Simulation summary

## HfGeTe [P4/nmm, tetragonal]
r2SCAN+D4 results
cell volume per atom: 23.2 Å³ per atom
experiment: volume 21.22 Å³/atom (diffraction)

## BaMnO3 [P63cm]
r2SCAN results
cell volume per atom: 13.6 Å³ per atom
experiment: volume 13.46 Å³/atom (diffraction)